{"compound": "Ta2La3N6", "space_group": "C2/m", "method": "r2SCAN", "total magnetic moment per atom [Bohr magnetons per atom]": 0.00}
{"compound": "tetragonal HgAg2I4", "method": "r2SCAN+rVV10", "total magnetic moment per atom [Bohr magnetons per atom]": 0.00}
{"compound": "Nb-doped MoS2 (10^18.7 cm⁻³) grown at 650 °C with an anion share of 1", "method": "r2SCAN", "log₁₀(p/cm⁻³)": 18.19, "decimal logarithm of the solubility in atoms per cubic centimetre": 20.31, "supersaturation (μ − μ_sat) [eV]": -0.672}
{"compound": "Sn3AuSr", "space_group": "I4mm", "system": "(101) surface", "method": "PBE", "E_surf [J/m2]": 0.45}
{"compound": "Ru2Sc4KTe", "space_group": "Cmcm", "method": "PBE", "density ρ [g/cm³]": 4.75, "cohesive energy Ec [eV per atom]": 4.84, "density of states at the Fermi energy [per eV per atom]": 0.43}
{"compound": "Ag2Pd2Ba3", "space_group": "Immm", "method": "r2SCAN", "density ρ [g/cm³]": 6.55, "signed distance to the hull of all other phases (positive above) [meV/atom]": 40, "cohesive energy Ec [eV per atom]": 3.29, "density of states at the Fermi energy [per eV per atom]": 0.47}
{"compound": "HfSnGeO6", "space_group": "P312", "system": "interstitial H", "method": "r2SCAN, against HSE06's band edges", "donor level of interstitial hydrogen below the conduction-band minimum [eV]": 0.51, "acceptor charge transition level referenced to the VBM [eV]": 4.90, "ionization energy of the deepest defect level, measured from the nearer band edge [eV]": 0.51}
{"compound": "CoSn17Se35F", "space_group": "Cm", "method": "r2SCAN+rVV10", "volume [Å³/atom]": 25.9}
{"compound": "Ba2TeCl2", "space_group": "P-3m1", "method": "r2SCAN+rVV10", "total magnetic moment per atom [Bohr magnetons per atom]": 0.00}
{"compound": "β-GaInO3", "method": "HSE06", "calculated band-gap energy [eV]": 3.51, "expt.": "band gap = 3.3 eV (β-Ga2O3 type, approximate)"}
{"compound": "MnBi2", "space_group": "I4/mcm", "method": "r2SCAN", "volume [Å³/atom]": 25.2}
{"compound": "LaKS2", "space_group": "R-3m", "method": "HSE06", "calculated band-gap energy [eV]": 3.51, "expt.": "LaKS2 (R-3m): band gap = 3.82 eV (doped, band edge in photoluminescence excitation)"}